crystal  symmetry  case  experimental value  theory  result
In2GaP3  P3m1  -  -  DFT-PBE  unit-cell edge length a 4.108 Å; lattice constant c 10.09 Å; mass per unit volume 4.418 g cm⁻³; mean distance to the closest neighbouring atom 2.479 Å
L12 Fe3Ni  -  at 3 gigapascals  -  DFT-PBE  unit-cell edge length a 3.578 Å; mass per unit volume 8.204 g cm⁻³; mean distance to the closest neighbouring atom 2.530 Å; mean distance d_avg of the 12 nearest atoms from the Ni site 2.530 Å
MnOF  Pnma  -  -  rev-vdW-DF2  unit-cell edge length a 11.33 Å; lattice parameter b 3.718 Å; lattice constant c 3.237 Å; mass per unit volume 4.381 g cm⁻³; mean distance to the closest neighbouring atom 1.900 Å; d_min(Mn–first shell) 1.892 Å
KNbO3  Pm-3m  -1.6% uniaxial strain along [111]  unstrained KNbO3 (cubic perovskite, Pm-3m): density = 4.634 g/cm³ (calculated from crystal structure); unstrained KNbO3 (perovskite, Pm-3m): a = 4.007 Å (single lattice constant given, cubic cell implied)  DFT-PBE  unit-cell edge length a 4.009 Å; mass per unit volume 4.639 g cm⁻³; mean distance to the closest neighbouring atom 2.167 Å; d_min(O–first shell) 2.005 Å; longest O–neighbour distance in the first coordination sphere 2.005 Å; mean lateral strain ε_lat 0.443 %
Mn2SeSO8  Amm2  (001) plane strained biaxially by -1%  -  DFT-r2SCAN  unit-cell edge length a 6.716 Å; lattice parameter b 5.389 Å; lattice constant c 8.243 Å; mass per unit volume 3.885 g cm⁻³; mean distance to the closest neighbouring atom 1.650 Å; d_min(Se–first shell) 1.634 Å
SrPbSn2O6  I-42m  -  -  DFT-PBE  unit-cell edge length a 5.756 Å; lattice constant c 8.379 Å; mass per unit volume 7.517 g cm⁻³; mean distance to the closest neighbouring atom 2.195 Å; d_min(Sn–first shell) 2.084 Å; longest Sn–neighbour distance in the first coordination sphere 2.095 Å
Na6AsPSe8  P-4  (001) plane strained biaxially by +1.5%  -  DFT-PBEsol  unit-cell edge length a 7.363 Å; lattice constant c 7.206 Å; mass per unit volume 3.722 g cm⁻³; mean distance to the closest neighbouring atom 2.548 Å; d_min(P–first shell) 2.232 Å; longest P–neighbour distance in the first coordination sphere 2.232 Å
Sb2B3N5  R3m  -2% uniaxial strain along [0001]  -  DFT-PBEsol  unit-cell edge length a 2.841 Å; lattice constant c 39.81 Å; mass per unit volume 6.192 g cm⁻³; mean distance to the closest neighbouring atom 1.715 Å; d_min(B–first shell) 1.487 Å; longest B–neighbour distance in the first coordination sphere 1.715 Å
iron tribromide  R-3  (0001) plane strained biaxially by +1.2%  unstrained FeBr3 (hexagonal, R-3): density = 4.5 g/cm³; unstrained FeBr3 (α-TiCl3 type, R-3): a = 6.42, c = 18.4 Å (X-ray diffraction)  rVV10  unit-cell edge length a 6.558 Å; lattice constant c 17.75 Å; mass per unit volume 4.455 g cm⁻³; mean distance to the closest neighbouring atom 2.479 Å; d_min(Fe–first shell) 2.479 Å; longest Fe–neighbour distance in the first coordination sphere 2.685 Å
zinc tin trioxide  P2/c  (001) plane strained biaxially by -2%  -  DFT-PBE  unit-cell edge length a 7.814 Å; lattice parameter b 5.192 Å; lattice constant c 5.616 Å; mass per unit volume 6.767 g cm⁻³; mean distance to the closest neighbouring atom 2.020 Å; d_min(Zn–first shell) 1.999 Å
MgCdHF3  Cmcm  -  -  DFT-PBEsol  unit-cell edge length a 6.926 Å; lattice parameter b 6.482 Å; lattice constant c 6.659 Å; mass per unit volume 4.326 g cm⁻³; mean distance to the closest neighbouring atom 1.903 Å; d_min(H–first shell) 1.780 Å
defect chalcopyrite mercury selenogallate  I-4  (001) plane strained biaxially by +1%  unstrained HgGa2Se4 (I-4): a = 5.7 Å; unstrained HgGa2Se4 (defect chalcopyrite, I-4): density = 6.18 g/cm³  DFT-r2SCAN  unit-cell edge length a 5.869 Å; lattice constant c 10.72 Å; mass per unit volume 5.898 g cm⁻³; mean distance to the closest neighbouring atom 2.463 Å; d_min(Ga–first shell) 2.426 Å; longest Ga–neighbour distance in the first coordination sphere 2.426 Å
SnSi5C6  P3m1  at 10 gigapascals  -  DFT-PBEsol  unit-cell edge length a 3.111 Å; lattice constant c 15.36 Å; mass per unit volume 4.273 g cm⁻³; mean distance to the closest neighbouring atom 1.873 Å; d_min(C–first shell) 1.817 Å; longest C–neighbour distance in the first coordination sphere 2.022 Å
Ag5CuSn2  Pm  -  -  DFT-r2SCAN  unit-cell edge length a 5.067 Å; lattice parameter b 4.727 Å; lattice constant c 6.038 Å; mass per unit volume 9.650 g cm⁻³; mean distance to the closest neighbouring atom 2.873 Å; lattice parameter β (conventional cell) 90.18 deg
ordered AlAs0.5Sb0.5  P3m1  -  -  DFT (LDA)  unit-cell edge length a 4.151 Å; lattice constant c 13.69 Å; mass per unit volume 4.075 g cm⁻³; mean distance to the closest neighbouring atom 2.516 Å; d_min(As–first shell) 2.457 Å; longest As–neighbour distance in the first coordination sphere 2.510 Å
TiSi2C2Sn  P3m1  at 2 gigapascals  -  DFT-PBEsol  unit-cell edge length a 3.076 Å; lattice constant c 10.21 Å; mass per unit volume 4.899 g cm⁻³; mean distance to the closest neighbouring atom 2.057 Å; d_min(C–first shell) 1.868 Å; longest C–neighbour distance in the first coordination sphere 1.897 Å
Ga2B2N3As  Pmm2  at 3 gigapascals  -  rVV10  unit-cell edge length a 3.087 Å; lattice parameter b 6.516 Å; lattice constant c 5.408 Å; mass per unit volume 4.244 g cm⁻³; mean distance to the closest neighbouring atom 1.720 Å; d_min(B–first shell) 1.480 Å
ordered Si2.5Ge0.5N4  Pm  (001) plane strained biaxially by +1.5%  -  DFT-PBE  unit-cell edge length a 7.834 Å; lattice parameter b 2.999 Å; lattice constant c 7.708 Å; mass per unit volume 3.457 g cm⁻³; mean distance to the closest neighbouring atom 1.756 Å; d_min(N–first shell) 1.726 Å
VTaC2  R-3m  -  -  DFT-PBE  unit-cell edge length a 3.076 Å; lattice constant c 14.87 Å; mass per unit volume 10.46 g cm⁻³; mean distance to the closest neighbouring atom 2.149 Å; d_min(Ta–first shell) 2.201 Å; longest Ta–neighbour distance in the first coordination sphere 2.201 Å
hexagonal trilithium antimonide  P6_3/mmc  -  a = 4.701, c = 8.309 Å (α, Na3As type, high-temperature modification), density = 2.98 g/cm³ (α, from unit cell)  DFT-r2SCAN  unit-cell edge length a 4.677 Å; lattice constant c 8.322 Å; mass per unit volume 3.004 g cm⁻³; mean distance to the closest neighbouring atom 2.701 Å
Fe3Co6InAl2  Immm  (001) plane strained biaxially by -1.2%  -  DFT-PBEsol  unit-cell edge length a 3.980 Å; lattice parameter b 5.678 Å; lattice constant c 12.19 Å; mass per unit volume 8.315 g cm⁻³; mean distance to the closest neighbouring atom 2.411 Å; d_min(In–first shell) 2.502 Å
Pt5PdGe2Si  Amm2  uniaxial [010] strain of -1.5%  -  DFT-r2SCAN  unit-cell edge length a 3.646 Å; lattice parameter b 11.26 Å; lattice constant c 6.606 Å; mass per unit volume 15.38 g cm⁻³; mean distance to the closest neighbouring atom 2.476 Å; d_min(Pt–first shell) 2.440 Å
Hf2SnO6  P-3m1  -  -  DFT-PBEsol  unit-cell edge length a 3.541 Å; lattice constant c 8.945 Å; mass per unit volume 9.773 g cm⁻³; mean distance to the closest neighbouring atom 2.179 Å
ordered Ba0.5Ca0.5TiO3  P4/mmm  at 8 gigapascals  -  DFT-r2SCAN  unit-cell edge length a 3.880 Å; lattice constant c 7.742 Å; mass per unit volume 5.259 g cm⁻³; mean distance to the closest neighbouring atom 2.080 Å; d_min(Ca–first shell) 2.666 Å; longest Ca–neighbour distance in the first coordination sphere 2.743 Å
PrFe3In2  P6/mmm  -  -  DFT-PBE  unit-cell edge length a 9.377 Å; lattice constant c 4.449 Å
lithium nitrate  R3m  -  LiNO3 (R-3c): density = 2.4 g/cm³ (298 K)  PBE+D3(BJ)  unit-cell edge length a 4.981 Å; lattice constant c 7.893 Å; mass per unit volume 2.025 g cm⁻³; mean distance to the closest neighbouring atom 1.411 Å
NbWS3Te  Pm  -0.5% biaxial strain in the (001) plane  -  PBE+D3(BJ)  unit-cell edge length a 5.711 Å; lattice parameter b 3.289 Å; lattice constant c 12.33 Å; mass per unit volume 7.177 g cm⁻³; mean distance to the closest neighbouring atom 2.471 Å; d_min(Nb–first shell) 2.414 Å
ZrSn3S8  R-3m  (0001) plane strained biaxially by +1.5%  -  DFT-PBE  unit-cell edge length a 7.582 Å; lattice constant c 18.12 Å; mass per unit volume 3.886 g cm⁻³; mean distance to the closest neighbouring atom 2.608 Å; d_min(S–first shell) 2.601 Å; longest S–neighbour distance in the first coordination sphere 2.618 Å
NbWB2  Amm2  -  -  DFT (LDA)  unit-cell edge length a 3.092 Å; lattice parameter b 3.196 Å; lattice constant c 8.510 Å; mass per unit volume 11.78 g cm⁻³; mean distance to the closest neighbouring atom 2.094 Å
PrBi2O4I  P4/mmm  -  a = 3.969, c = 9.619 Å (diffraction)  DFT-PBEsol  unit-cell edge length a 3.960 Å; lattice constant c 9.444 Å; mass per unit volume 8.406 g cm⁻³; mean distance to the closest neighbouring atom 2.444 Å; d_min(Bi–first shell) 2.257 Å; longest Bi–neighbour distance in the first coordination sphere 2.257 Å
Y2Sc3N5  R-3m  -1.5% biaxial strain in the (0001) plane  -  DFT-PBE  unit-cell edge length a 3.260 Å; lattice constant c 40.76 Å; mass per unit volume 5.083 g cm⁻³; mean distance to the closest neighbouring atom 2.312 Å; d_min(N–first shell) 2.282 Å; longest N–neighbour distance in the first coordination sphere 2.381 Å
AsAl2BN4  Pm  -0.75% biaxial strain in the (001) plane  -  DFT-PBE  unit-cell edge length a 5.149 Å; lattice parameter b 2.863 Å; lattice constant c 5.248 Å; mass per unit volume 4.202 g cm⁻³; mean distance to the closest neighbouring atom 1.761 Å; d_min(N–first shell) 1.521 Å